Computed values

- SrSn3 (P63/mmc): r2SCAN V/N 30 Å³ per atom
- Hf2NCl2 (R-3m): r2SCAN+rVV10 V/N 17 Å³ per atom
- CuScTeSe (P2_1/m): HSE06 V/N 25 Å³ per atom
- LiPtSb (P4_2/mmc): r2SCAN V/N 20 Å³ per atom
- NaCl-type CsF: r2SCAN V/N 27 Å³ per atom; vs expt.: volume 27.11 Å³/atom (diffraction)
- NaSbO3 (Cmcm): r2SCAN V/N 12 Å³ per atom; vs expt.: NaSbO3 (R-3): volume 12.92 Å³/atom (diffraction)
- In7Ta4F24 (P-1), without spin polarization: r2SCAN+rVV10 V/N 17 Å³ per atom
- RbN3 (R-3m): r2SCAN+rVV10 V/N 23 Å³ per atom
- CaMgSn2O6 (R3): r2SCAN V/N 12 Å³ per atom
- Zr5Si3B (P6_3/mcm): r2SCAN V/N 18 Å³ per atom
- Li3Tl (Fm-3m): r2SCAN V/N 18 Å³ per atom; vs expt.: volume 18.55 Å³/atom (diffraction)
- Li2TiWO6 (R3): PBEsol V/N 10 Å³ per atom
- ordered Ga0.5Al0.5Sb (P-4m2): r2SCAN V/N 29 Å³ per atom
- KMnP (P4/nmm): r2SCAN+rVV10 V/N 22 Å³ per atom; vs expt.: volume 22.77 Å³/atom (diffraction)
- CsSbO3 (R-3): r2SCAN V/N 20 Å³ per atom
- Ni5Zn7 (Pmmm): r2SCAN V/N 12 Å³ per atom
- ScTi2AlC (P4/mbm): r2SCAN+rVV10 V/N 15 Å³ per atom
- AlC2N3 (Ama2): rev-vdW-DF2 V/N 12 Å³ per atom
- D023 Cu3Zn: r2SCAN V/N 12 Å³ per atom
- YRu2As2 (I4/mmm): r2SCAN V/N 17 Å³ per atom
- ordered Cs0.25Li0.75Cl (I-4m2): r2SCAN V/N 24 Å³ per atom
- PbSn2As3 (C2/m): r2SCAN+rVV10 V/N 29 Å³ per atom
- BaPb2F6 (I4/mmm): r2SCAN V/N 18 Å³ per atom
- ScCl2 (P-3m1): PBEsol V/N 23 Å³ per atom